formula	symmetry	system	measured	functional	remark	resistivity at 300 K [μΩ cm]
ScHf3Zr2	P-62m	-	-	DFT (PBEsol)	-	39.5
W3Ti	Ama2	on the lattice of W3Mo	-	DFT (PBEsol)	-	79.7
Hf$_{3}$N$_{4}$Sc	#65	at the lattice parameters of ScTi$_{3}$N$_{4}$	-	r2SCAN meta-GGA	-	8.2
B$_{4}$TiZr	#191	-	-	DFT (PBEsol)	-	5.6
AuInSn	#216	-	-	DFT (PBEsol)	-	11.5
C$_{2}$NVW$_{2}$	#38	-	-	DFT (PBEsol)	-	16.9
PtRh	#123	-	-	DFT (PBEsol)	-	6.1
MoNb$_{4}$Ta	#164	-	-	DFT (PBEsol)	-	16.6
MoRu$_{2}$Ti$_{3}$	#65	-	-	DFT (PBEsol)	-	13.6
C$_{3}$TiZr$_{2}$	#71	-	-	r2SCAN meta-GGA	-	22.1
CdInLi$_{2}$	#216	at the lattice parameters of Li$_{2}$IrIn	-	DFT (PBEsol)	-	5.2
SrLaYAg	P4mm	-	-	DFT (PBEsol)	-	76.3
AgAlTa	#107	at the lattice parameters of TaPtAl	-	r2SCAN meta-GGA	-	25.7
AgAl$_{3}$Ti$_{2}$	#65	-	-	r2SCAN meta-GGA	-	17.5
SrZn$_{2}$	#65	-	-	r2SCAN meta-GGA	doubtful: the cell's symmetry or starting geometry may have kept it from a lower structure	18.0
Cu$_{4}$MgZr	#216	-	-	DFT (PBEsol)	-	25.7
AgGe$_{2}$Zr	#129	-	-	r2SCAN meta-GGA	-	30.2
Co$_{2}$Ge$_{2}$Sr	#139	-	-	r2SCAN meta-GGA	-	16.4
Mg3Y3RhSi2	P-62m	-	-	DFT (PBEsol)	-	37.5
Rh$_{2}$ScZr	#225	-	-	DFT (PBEsol)	doubtful	20.9
Pd5Au2Cu	I4/mmm	-	-	DFT (PBEsol)	-	5.4
TiHf2NbC4	Pmm2	-	-	r2SCAN meta-GGA	-	19.2
Mo$_{2}$Zr$_{3}$	#166	at the lattice parameters of Ti$_{3}$Mo$_{2}$	-	DFT (PBEsol)	-	26.3
Sr$_{2}$Y	#139	at the lattice parameters of Sr$_{2}$Ca	-	DFT (PBEsol)	doubtful	131.6
HfMgSc	#107	-	-	r2SCAN meta-GGA	-	30.3
MoRu2Ni	P-6m2	-	-	DFT (PBEsol)	-	24.8
MoW$_{3}$	#10	at the lattice parameters of TiW$_{3}$	-	DFT (PBEsol)	-	5.2
ZrPtGe	P63mc	-	ZrPtGe (Pnma): resistivity 431 μΩ cm (polycrystal, 300 K, four-probe)	r2SCAN meta-GGA	doubtful	63.9
MoNi2Ga	P4/mmm	on the lattice of MoNi2Al	-	DFT (PBEsol)	-	17.8
BaZn	Cmcm	-	-	r2SCAN meta-GGA	-	99.8
Hf$_{2}$NTi	#71	-	-	DFT (PBEsol)	-	27.8
C$_{2}$PTa$_{3}$	#194	-	-	DFT (PBEsol)	-	45.9